Computed values

- In6Ga2Te7S (Amm2, No. 38): MACE-MPA-0 (machine-learned potential) cell volume per atom 32 A^3/atom
- zinc-blende SiC: AM05 cell volume per atom 10 A^3/atom [measured: volume = 10.35 Å³/atom (diffraction)]
- PdPtTe2 (R3m, No. 160): PET-MAD-S 1.6 (machine-learned potential) cell volume per atom 24 A^3/atom
- NbGe2 (I4/mmm, No. 139): GGA-PBEsol cell volume per atom 16 A^3/atom